DFT results

Task: estimate the r²SCAN result for sperrylite (platinum diarsenide).
Answer: ν_VRH 0.236, polycrystalline longitudinal sound velocity 5.198 km/s, polycrystalline transverse sound velocity 3.056 km/s and elastic Debye temperature θD 384.2 K
When PtAs2 (Pa-3) is measured, the Debye temperature is 325 K (approximate).

Q: What does r2SCAN+rVV10 give for cobalt in I4/mmm (remark: doubtful: it relaxed to a cell whose proportions differ from the given one's by over 8%)?
A: The ν_VRH is 0.290, the polycrystalline longitudinal sound velocity is 6.271 km/s, the polycrystalline transverse sound velocity is 3.408 km/s and the elastic Debye temperature θD is 510.8 K.
When Co (P63/mmc) is measured, the Poisson's ratio is 0.334, the longitudinal speed of sound is 5.88 km/s (293 K), the transverse speed of sound is 3000 m/s, or 3 km/s and the Debye temperature is 452 K (calorimetric).

Q: What does PBEsol give for InF3 in Pm-3m?
A: The ν_VRH is 0.329.

Q: What does PBEsol give for Mn in Fm-3m (remark: doubtful)?
A: The ν_VRH is 0.300 and the polycrystalline longitudinal sound velocity is 7.547 km/s.
Measurements on Mn (A12, I-43m) find a longitudinal speed of sound of 5560 m/s. Measurements on Mn (α, complex cubic, I-43m) find a Poisson's ratio of 0.24.

Q: What does LDA give for Ba2SbTaO6 in Fm-3m?
A: The ν_VRH is 0.319, the polycrystalline longitudinal sound velocity is 5.611 km/s, the polycrystalline transverse sound velocity is 2.894 km/s, the elastic Debye temperature θD is 392.6 K and the hole effective mass (harmonic mean over directions) is 0.308 m_e.

Task: estimate the LDA result for HfO2 in Fm-3m (on the lattice of CeO2).
Answer: ν_VRH 0.261
Experimentally, unstrained HfO2 (phase not stated) has a Poisson's ratio of 0.2.

Q: What does PBEsol give for cubic sodium selenoantimonate in I-43m?
A: The ν_VRH is 0.386, the polycrystalline longitudinal sound velocity is 2.679 km/s, the polycrystalline transverse sound velocity is 1.154 km/s and the elastic Debye temperature θD is 132.2 K.

Q: What does RPBE give for elemental silver?
A: The ν_VRH is 0.359, the polycrystalline longitudinal sound velocity is 3.537 km/s, the polycrystalline transverse sound velocity is 1.658 km/s and the elastic Debye temperature θD is 210.1 K.
Measurements on it find a Poisson's ratio of 0.37 (fcc), a longitudinal speed of sound of 3.63 km/s (ultrasonic), a transverse speed of sound of 1.6 km/s (isotropic) and a Debye temperature of 226 K (fcc, calorimetric, low-temperature limit).

Q: What does PBEsol give for LiAgSe in F-43m (lattice fixed to that of LiAgS)?
A: The ν_VRH is 0.415, the polycrystalline longitudinal sound velocity is 4.296 km/s, the polycrystalline transverse sound velocity is 1.636 km/s and the elastic Debye temperature θD is 214.5 K.

Q: What does PBEsol give for TaGe in Fm-3m?
A: The ν_VRH is 0.326, the polycrystalline longitudinal sound velocity is 4.604 km/s, the polycrystalline transverse sound velocity is 2.342 km/s and the elastic Debye temperature θD is 300.2 K.

Q: What does PBE give for Sc in Fm-3m?
A: The ν_VRH is 0.309, the polycrystalline longitudinal sound velocity is 5.180 km/s, the polycrystalline transverse sound velocity is 2.721 km/s and the elastic Debye temperature θD is 311.4 K.
Experimentally, Sc (P63/mmc) has a Poisson's ratio of 0.279 (polycrystal, 295 K), a longitudinal speed of sound of 5.57 km/s, a transverse speed of sound of 3.07 km/s (polycrystal, transducer transit time) and a Debye temperature of 360 K (compiled low-temperature limit).

Task: estimate the r²SCAN result for cubic perovskite ScLaO3 in Pm-3m (lattice fixed to that of ScInO3).
Answer: ν_VRH 0.270, polycrystalline longitudinal sound velocity 7.465 km/s, polycrystalline transverse sound velocity 4.190 km/s and elastic Debye temperature θD 590.3 K